Computed values

We ran MACE-MPA-0 (machine-learned potential) on NiRuCuAl (space group F-43m) and found that its bulk modulus B0 is 172 GPa.
When ordered Hf₀.₅Zr₀.₅S₂ (space group P-3m1) is calculated with PBE+D3(BJ), the bulk modulus B0 is 40 GPa.
We ran DFT (PBE) on hafnium monophosphide (HfP) (space group Fm-3m) and found that its bulk modulus B0 is 147 GPa.
We ran MACE-MPA-0 (machine-learned potential) on ordered Cd₀.₅Zn₀.₅Si₂O₅ (space group Amm2) and found that its bulk modulus B0 is 168 GPa.
We ran DFT (PBE) on BaZnNF (space group P4/nmm) and found that its bulk modulus B0 is 70 GPa.
When BaSrAsCl (space group P4/mmm) is calculated with PET-OMat-S (machine-learned potential), the bulk modulus B0 is 32 GPa.
When GaAlWO₆ (space group P-42₁m) is calculated with PET-MAD-S 1.6 (machine-learned potential), the bulk modulus B0 is 222 GPa.
When ordered CuSe₀.₅Te₀.₅ (space group P-6m2) is calculated with DFT (PBEsol), the bulk modulus B0 is 97 GPa.
We ran DFT (PBEsol) on ordered CuAl₀.₅Ga₀.₅O₂ (space group P-3m1) and found that its bulk modulus B0 is 174 GPa.
When fcc cobalt metal is calculated with DFT (PBEsol), the bulk modulus B0 is 242 GPa. When Co (Fm-3m) is measured, the bulk modulus is 182 GPa (300 K).
When NbTi₂O₆ (space group C222) is calculated with MACE-MPA-0 (machine-learned potential), the bulk modulus B0 is 67 GPa.
We ran DFT-LDA on tungsten triselenide (WSe₃) (space group Pm-3m) and found that its bulk modulus B0 is 88 GPa.
We ran PET-OMat-S (machine-learned potential) on Ga₃As₃N₈ (space group Pm) and found that its bulk modulus B0 is 90 GPa.
We ran r2SCAN+SOC on SrTaNO₂ (space group Pmc2₁) and found that its bulk modulus B0 is 166 GPa.
We ran r2SCAN meta-GGA on rock-salt SnTe (space group Fm-3m) and found that its bulk modulus B0 is 44 GPa. As measured, it has a bulk modulus of 44.7 GPa (cubic, single crystal, 150 K, from single-crystal elastic constants).
We ran r2SCAN meta-GGA on InAl₂As₃ (space group P3m1) and found that its bulk modulus B0 is 69 GPa.